derived from G0W0@r2SCAN run on AlSnO3 (space group P-31m) finished: calculated E_g^QP (G₀W₀) = 4.42 eV
r2SCAN+rVV10 run on Cs2InCl4 (space group Cmmm) finished: magnetic moment = 0.00 μB per atom
r2SCAN run on AsF3 (space group Pna21) finished: magnetic moment = 0.00 μB per atom
r2SCAN run on ordered CuBr0.5Cl0.5 (space group R-3m) finished: density = 5.66 g/cm3, formation energy with respect to competing phases = 204 meV per atom, cohesion energy = 2.89 eV per atom
r2SCAN run on pyrochlore Mn2In2O7 finished: formation energy = -1.95 eV per atom
PBEsol, harmonic run on Na4BaBi2 (space group R-3m), element: Ba finished: lowest zone-centre optic phonon frequency in PBEsol (negative values denote imaginary modes) = 44 1/cm, highest zone-centre vibrational frequency in PBEsol neglecting LO–TO splitting = 185 1/cm, lowest phonon frequency at cell-doubling q-points (PBEsol, negative if imaginary) = -2 1/cm, PBEsol highest phonon frequency ω_max = 195 1/cm
r2SCAN+rVV10 run on LiGe2As3 (space group Cmc21) finished: calculated electronic band gap = 0.85 eV
HSE06 run on Bi(CN2)F (space group Pmmm) finished: magnetic moment = 0.00 μB per atom
PBEsol run on YPdIn2 (space group Cmcm) finished: calculated electronic band gap = 0.00 eV
r2SCAN+rVV10 run on LuRh2In (space group Fm-3m) finished: hyperbolic bandwidth = 0.00 eV, chroma = 10, lightness index L* = 71, a* (redness/greenness) = 10, CIE b* = -3, minimum ħω_p over polarizations = 3.28 eV
r2SCAN run on Nb3Si2 (space group P4/mbm) finished: magnetic moment = 0.00 μB per atom
vdW-DF3-opt2 run on ScTeCl (space group Cmcm) finished: magnetic moment = 0.00 μB per atom
r2SCAN run on CaMg2GaN3 (space group P63/mmc) finished: magnetic moment = 0.00 μB per atom
PBEsol run on Mo2N (space group P63/mmc) finished: average volume per atom = 11.8 Å³ per atom [experiment: Mo2N (I41/amd): volume 11.76 Å³/atom (diffraction)]
r2SCAN run on NbOsSb (space group F-43m) finished: density = 11.28 g/cm3, formation energy with respect to competing phases = -138 meV per atom, cohesion energy = 6.05 eV per atom
r2SCAN+rVV10 run on RbCl5 (space group Cm) finished: calculated electronic band gap = 2.48 eV
r2SCAN run on Tl3V5O14 (space group P31m) finished: magnetic moment = 0.00 μB per atom
GW (G0W0@r2SCAN) run on SrCaZr2O6 (space group P42mc), start: r²SCAN finished: calculated electronic band gap = 6.00 eV
r2SCAN run on PaCoGa2 (space group Cmcm) finished: average volume per atom = 16.8 Å³ per atom
G0W0 with the Bethe-Salpeter equation (from r2SCAN) run on SrGeO3 (space group P-1) (remark: estimated for the indirect exciton, with the direct one at 5.88 eV) finished: calculated optical gap E_opt from G_0W_0 plus the Bethe-Salpeter equation = 5.75 eV [experiment: SrGeO3 (cubic perovskite, Pm-3m): band gap 2.7 eV]
rev-vdW-DF2 run on ordered GeI0.5Cl3.5 (space group Pm) finished: average volume per atom = 31.8 Å³ per atom
r2SCAN run on YZrNbH3 (space group P4/nmm) finished: magnetic moment = 0.00 μB per atom
LDA run on Sr2O(CO3) (space group Amm2) finished: highest effective piezoelectric constant e_33 along any direction = 0.36 C/m², maximum longitudinal piezoelectric strain coefficient d = 6.8 pC/N, highest longitudinal piezoelectric g coefficient = 53.0 mV m/N, maximum shear piezoelectric coefficient over all crystal orientations = 12.5 pC/N, hydrostatic piezoelectric strain constant = 0.4 pC/N, largest squared coupling factor for thickness-extensional (TE) vibration of a plate = 0.9 %
r2SCAN+rVV10 run on KNa2Ni2N2 (space group P4/mbm) finished: minimum ħω_p over polarizations = 0.80 eV, flat-surface absorptance averaged over the solar spectrum = 59 %, −Re(ε)/Im(ε) at a wavelength of 633 nm = 0.96, reflectance R at λ = 633 nm = 40 %, daylight transmittance at a film thickness of 10 nm = 90 %, reflectance contrast between polarisations at 633 nm = 81 points
DD-r2SCANH with spin-orbit coupling run on K3BAs2 (space group C2/c) finished: calculated electronic band gap = 2.76 eV
r2SCAN+rVV10 run on Cs2AgSbI6 (space group R-3) finished: magnetic moment = 0.00 μB per atom
r2SCAN run on SrSiO3 (space group Pm-3m) finished: electron effective mass = 0.35 m₀
a learned potential, harmonic, on a structure that the potential relaxed and DFT didn't run on GdReH7 (space group R3m), element: H finished: wavenumber of the lowest-lying q = 0 optical phonon computed with an ML potential (negative for an unstable mode) = -434 1/cm, highest Γ-point phonon frequency without LO-TO splitting (machine-learning potential) = 2126 1/cm, minimum phonon frequency over cell-doubling q-points with a machine-learned interatomic potential (negative values denote imaginary frequencies) = -674 1/cm, frequency of the most unstable phonon mode with a machine-learned interatomic potential (negative, or 0 if all modes are stable) = -674 1/cm, MLIP maximum phonon frequency = 2126 1/cm
r2SCAN+rVV10 run on Sn2WO6 (space group P3) finished: density = 6.73 g/cm3, formation energy with respect to competing phases = 155 meV per atom, cohesion energy = 5.48 eV per atom
PBEsol run on B1 ThSe finished: density = 10.20 g/cm3, DOS(E_F) = 0.74 per eV per atom [experiment: density 10.16 g/cm³ (NaCl type, X-ray density, X-ray diffraction)]
r2SCAN+rVV10 run on Pd2TeCl2 (space group Ibam) finished: magnetic moment = 0.00 μB per atom
HSE06 run on La3MgO4N (space group P4/mmm) finished: calculated smallest direct band-gap energy E_g,dir = 1.46 eV, density = 6.55 g/cm3, formation energy with respect to competing phases = 90 meV per atom